First-principles data

CuAu-ordered Ga2PAs (space group P-4m2) (+2% biaxial strain in the (100) plane) was studied in GGA-PBE, where its V/N equals 22.9 Å³ per atom. Within DFT-LDA, Sn3ZnO4 (space group No. 25) (ordering with Pmm2 symmetry, 35% of pairs unlike) is found to have a V/N of 16.7 Å³ per atom. TiNbS4 (space group No. 65) was studied in MACE-MPA-0 (machine-learned potential), where its V/N equals 20.1 Å³ per atom. Within PET-OMAD-S (machine-learned potential), ZnSiN2 (space group R3m) is found to have a V/N of 10.5 Å³ per atom. LiNbO3-type ZnGeO3 (space group No. 161) (-1% biaxial strain parallel to (0001)) was studied in rigid-ion Morse (force field), where its V/N equals 9.3 Å³ per atom. rock-salt SnP (space group No. 225) was studied in PET-OMat-S (machine-learned potential), where its V/N equals 21.9 Å³ per atom. MoPt2-type VPt2 was studied in GGA-PBE, where its V/N equals 14.8 Å³ per atom. Experimentally, it has a volume of 14.39 Å³/atom (diffraction). Within DFT-LDA, Mg2CdZnO4 (space group No. 123) is found to have a V/N of 10.3 Å³ per atom. K2CaH2Br2 (space group No. 123) was studied in PBE+D3(BJ), where its V/N equals 28.0 Å³ per atom. InB2Sb3 (space group P3m1) was studied in GGA-PBE, where its V/N equals 23.4 Å³ per atom. Within SevenNet-l3i5+D3(BJ) (machine-learned potential), Bi3Se4Br (space group C2/m) (+0.8% uniaxial strain along [010]) is found to have a V/N of 28.3 Å³ per atom. Within PET-MAD-S 1.6 (machine-learned potential), rock-salt AgCl (space group Fm-3m) is found to have a V/N of 21.5 Å³ per atom. In experiments on it, the volume is 21.33 Å³/atom (diffraction). HfSnS4 (space group C2/c) was studied in GGA-PBE, where its V/N equals 25.3 Å³ per atom. InCu7O4 (space group No. 10) was studied in GGA-PBE, where its V/N equals 14.7 Å³ per atom. Cd8SSeTe6 (space group No. 25) (-0.5% biaxial strain parallel to (100)) was studied in GGA-PBE, where its V/N equals 33.5 Å³ per atom. Within GGA-PBE, Al4TiC4 (space group P-3m1) is found to have a V/N of 11.3 Å³ per atom.